First-principles data

Mg3Cd2O5 (I4/mmm)
functional: PBE
volume: 12 Å3/atom

indium(III) phosphide (InP), biaxial ε∥ = -1.2%, (001) plane
functional: r2SCAN0
computed minimum direct band gap: 2.408 eV
lab value: unstrained InP (sphalerite, F-43m): band gap = 1.3 eV

rock-salt vanadium monocarbide
functional: r2SCAN
volume: 9 Å3/atom
lab value: volume = 9.14 Å³/atom (diffraction)

PbSnI6 (R3), +2.25% shear deformation between [1-100] and [0001]
functional: PBE+D3(BJ)
mean NN distance: 2.945 Å
shortest Sn nearest-neighbour distance: 2.900 Å
longest Sn–neighbour distance in the first coordination sphere: 2.923 Å

CsBSe3 (P2_1/c), -3% [010] uniaxial strain
functional: PBEsol
computed energy band gap: 1.6 eV

Na2CO3 (C2/m), +3.6% biaxial strain in the (100) plane, other dimensions held
functional: PBE
strain energy per atom: 8.840 meV/atom
mean in-plane stress σ∥ (positive = tensile): 3.304 GPa

awaruite (FeNi3)
functional: MACE-MPA-0 (machine-learned potential)
volume: 11 Å3/atom
lab value: volume = 11.14 Å³/atom (diffraction)

Al4TeSe2S (P3m1), +0.75% shear deformation between [1-100] and [11-20]
functional: HSE06
computed energy band gap: 1.1 eV

Y2Sc2InN5 (R3m)
functional: PET-OMat-S (machine-learned potential)
volume: 13 Å3/atom

ZrRuSi (P-62m)
functional: MACE-MPA-0 (machine-learned potential)
formation energy: -0.9 eV per atom

AgSn2As2 (R-3m)
functional: PET-MAD-S 1.6 (machine-learned potential)
lowest q = 0 optical phonon frequency ν_opt (minus sign if imaginary): 47.69 cm-1

Ir2NiCuAl4 (Cmmm), -1.2% [010] uniaxial strain
functional: PBEsol
cell parameter a: 5.946 Å
b: 11.66 Å
c lattice constant: 2.967 Å
crystallographic density Dx: 9.921 g/cc
mean NN distance: 2.527 Å
shortest Al nearest-neighbour distance: 2.499 Å